Simulation summary

- crystalline YZn (B2) at Zn-richness level 0.2: our DFT code (PBE, five facets) share of {100} facets 32.1 %, mean work function 3.13 eV, mean surface stress 0.853 N/m
- ZnTe, doped with 10^20.7 cm⁻³ Li, grown at 1000 °C with anion share 0.98: VASP (PBEsol) (remark: in holes, at the solubility limit) log10 of the doping limit per cm³ 20.45
- hexagonal CuBiSe2 [P63mc]: DFT-HSE06 calculated least direct gap 0.75 eV
- CeRuSn [Pnma]: DFT-r2SCAN volume 22.4 Å³/atom
- D022 Al3Hf [I4/mmm], (112) face: DFT-PBE surface energy 1.52 J/m2
- orthorhombic Ru4SiP [Pmn21]: DFT-r2SCAN (remark: the magnetic order is undecided) magnetic moment 0.06 μB/atom
- tetragonal PdK2P2 [I41/amd]: r²SCAN+rVV10 volume 26.0 Å³/atom [experimental value: PdK2P2 (Cmcm): volume = 26.05 Å³/atom (diffraction)]
- SiO2: α-quartz with 1 B added, and 1 O and 1 Si removed, in charge state −1, structure 06de00: our DFT code (PBEsol) energy from the start -0.95 eV
- cubic LiS [Fm-3m]: DFT-PBE magnetic moment 0.00 μB/atom
- trigonal AlPaSi2 [P-3m1]: DFT-r2SCAN density 6.77 g/cm³, energy above competing phases 55 meV/atom, cohesive energy 5.16 eV/atom, states at Fermi level 0.91 per eV per atom
- cadmium-doped GaAs containing 50 mol% GaSb, with a dopant concentration of 10^18.43 cm⁻³, grown at 500 °C and anion share 0.3: HSE (33% exact exchange) defect and phase energies with PBEsol corrections in mass action log10 of the solubility per cm³ 18.41, supersaturation 0.00722 eV
- three-coordinated vacancy adjacent to two Sn dopants in the polar phase of HfO2 (Δμ(O) = −2 eV): DFT-HSE06 depth of the first electron 3.24 eV, optical depth of the first electron 4.75 eV, binding energy 0.471 eV